First-principles data

1. tetragonal Mg$_{2}$VO$_{3}$ in I4/mmm, temperature: 300: Boltzmann equation in r²SCAN+U (remark: without scattering by spins) r2SCAN+U direction-averaged lattice thermal conductivity κ$_{L}$ at 300 K 34.6 W/m-K, lattice thermal conductivity along the least conductive direction at 300 K (BTE, r2SCAN+U) 23.08 W/m-K, ratio of κ$_{ph}$ along the most conductive direction to that along the least conductive (300 K, Boltzmann equation, r²SCAN+U) 1.75
2. zircon-type YVO$_{4}$, temperature: 300: Boltzmann equation in r²SCAN+U r2SCAN+U direction-averaged lattice thermal conductivity κ$_{L}$ at 300 K 9.32 W/m-K, lattice thermal conductivity along the least conductive direction at 300 K (BTE, r2SCAN+U) 8.20 W/m-K, ratio of κ$_{ph}$ along the most conductive direction to that along the least conductive (300 K, Boltzmann equation, r²SCAN+U) 1.41, average phonon linewidth-to-frequency ratio at 300 K from the Boltzmann transport equation with r2SCAN+U 1.90 %, wave-like tunneling fraction of the lattice thermal conductivity at 300 K from the Boltzmann transport equation with r2SCAN+U 5.00 % [experimental value: thermal conductivity = 12.1 W/(m K) (along c, 295 K, quasi-one-dimensional flash method)]
3. trigonal MgBr$_{2}$ in P-3m1, temperature: 300: Boltzmann equation in r²SCAN+U+rVV10 r2SCAN+U direction-averaged lattice thermal conductivity κ$_{L}$ at 300 K 4.45 W/m-K, lattice thermal conductivity along the least conductive direction at 300 K (BTE, r2SCAN+U) 0.95 W/m-K, ratio of κ$_{ph}$ along the most conductive direction to that along the least conductive (300 K, Boltzmann equation, r²SCAN+U) 6.52, average phonon linewidth-to-frequency ratio at 300 K from the Boltzmann transport equation with r2SCAN+U 4.17 %, wave-like tunneling fraction of the lattice thermal conductivity at 300 K from the Boltzmann transport equation with r2SCAN+U 2.11 %
4. MnAl$_{2}$O$_{4}$ spinel in Fd-3m, temperature: 300: Boltzmann equation in r²SCAN+U (remark: without scattering by spins) r2SCAN+U direction-averaged lattice thermal conductivity κ$_{L}$ at 300 K 18.79 W/m-K, lattice thermal conductivity along the least conductive direction at 300 K (BTE, r2SCAN+U) 18.79 W/m-K, ratio of κ$_{ph}$ along the most conductive direction to that along the least conductive (300 K, Boltzmann equation, r²SCAN+U) 1.00
5. tetragonal NiTeO$_{4}$ in I4$_{1}$md, temperature: 300: Boltzmann equation in r²SCAN+U (remark: without scattering by spins) r2SCAN+U direction-averaged lattice thermal conductivity κ$_{L}$ at 300 K 18.59 W/m-K, lattice thermal conductivity along the least conductive direction at 300 K (BTE, r2SCAN+U) 17.90 W/m-K, ratio of κ$_{ph}$ along the most conductive direction to that along the least conductive (300 K, Boltzmann equation, r²SCAN+U) 1.12
6. tetragonal ZnMnTeO$_{6}$ in P4$_{2}$nm, temperature: 300: Boltzmann equation in r²SCAN+U (remark: without scattering by spins) r2SCAN+U direction-averaged lattice thermal conductivity κ$_{L}$ at 300 K 15.72 W/m-K, lattice thermal conductivity along the least conductive direction at 300 K (BTE, r2SCAN+U) 15.28 W/m-K, ratio of κ$_{ph}$ along the most conductive direction to that along the least conductive (300 K, Boltzmann equation, r²SCAN+U) 1.09
7. tetragonal SnVO$_{4}$ in P-42$_{1}$m, temperature: 300: Boltzmann equation in r²SCAN+U (remark: without scattering by spins) r2SCAN+U direction-averaged lattice thermal conductivity κ$_{L}$ at 300 K 9.18 W/m-K, lattice thermal conductivity along the least conductive direction at 300 K (BTE, r2SCAN+U) 8.87 W/m-K, ratio of κ$_{ph}$ along the most conductive direction to that along the least conductive (300 K, Boltzmann equation, r²SCAN+U) 1.10
8. orthorhombic TiV$_{2}$O$_{4}$ in Cmmm, temperature: 300: Boltzmann equation in r²SCAN+U (remark: without scattering by spins) r2SCAN+U direction-averaged lattice thermal conductivity κ$_{L}$ at 300 K 13.65 W/m-K, lattice thermal conductivity along the least conductive direction at 300 K (BTE, r2SCAN+U) 8.73 W/m-K, ratio of κ$_{ph}$ along the most conductive direction to that along the least conductive (300 K, Boltzmann equation, r²SCAN+U) 2.46
9. Gd3CuO6 in P-1, temperature: 300: Boltzmann equation in r²SCAN+U (remark: without scattering by spins) r2SCAN+U direction-averaged lattice thermal conductivity κ$_{L}$ at 300 K 3.71 W/m-K, lattice thermal conductivity along the least conductive direction at 300 K (BTE, r2SCAN+U) 3.13 W/m-K, ratio of κ$_{ph}$ along the most conductive direction to that along the least conductive (300 K, Boltzmann equation, r²SCAN+U) 1.30